formula	symmetry	case	method	remark	result	observed
La2PdGa	Amm2	-	PBEsol	doubtful	speed of sound (shear waves, polycrystal) 1.095 km s⁻¹; Debye temperature from elastic constants 126.0 K	-
gamma-TiAl	P4/mmm	-	RPA@r2SCAN	-	formation energy from the elements -0.41 eV/atom	formation enthalpy -72.7 kJ/mol
Ba3As2P4N8O6	P-1	+2.4% [001] uniaxial strain	HSE06	-	calculated direct gap Eg,dir 5.257 eV; strain energy 3.730 meV/atom; uniaxial stress (tension positive) 3.612 GPa	-
SrAu5Zn	I-4m2	-	HSE12s+SOC	doubtful	N(E) within ~0.2 eV of EF 0.359 states/eV per atom	-
FeCo2PdN	P4/mmm	shear strain of +2.25% between the [110] and [001] directions	HSE06	-	N(E) within ~0.2 eV of EF 0.243 states/eV per atom; near-EF spin polarization -70.48 %; max. atomic spin moment ms 3.293 μ_B; strain energy 1.307 meV/atom; shearing stress (τ) 1.526 GPa	-
scheelite-type CaMoO4	I41/a	-	DD-RSH-CAM	-	calculated band-gap energy 6.47 eV	band gap 4.5 eV (tetragonal scheelite, single crystal, optical absorption)
NiCu3Al2	P-3m1	-	vdW-DF-cx	-	calculated band-gap energy 0.00 eV	-
Pt3S4TeSe	Cm	-	MS-B86bl	doubtful	me* 0.33 m_e	-
ordered W0.5Mo0.5Rh	P4/mmm	-	r2SCAN	-	N(E) within ~0.2 eV of EF 0.459 states/eV per atom; average Fermi velocity 7.365 10⁵ m/s; G_VRH 160.4 GPa; VRH Young's modulus 408.9 GPa; elastic stiffness c11 613.8 GPa; elastic stiffness c12 96.94 GPa	-
copper(I) tetracyanoborate	P-43m	-2.4% (111) biaxial strain	N12	-	calculated direct gap Eg,dir 3.509 eV	-
CsRbNa2TiTe4	P2	-	LDA	-	average volume per atom 37.4 Å³/atom	-
Ca4ZnHg3As4	P1	-	r2SCAN	-	formation energy from the elements -0.83 eV/atom	-
YInO3	P63/mmc	on the lattice of LaInO3	r2SCAN	-	calculated direct gap Eg,dir 2.517 eV	-
In4SSe3Te2	R3m	-	rVV10	-	average volume per atom 27.8 Å³/atom	-
Mg2EuAs2	P-3m1	-1.5% biaxial strain in the (0001) plane	PBEsol	-	calculated band-gap energy 0.00 eV	-
LaScIr	P4/nmm	-	r2SCAN	-	average volume per atom 23.8 Å³/atom	-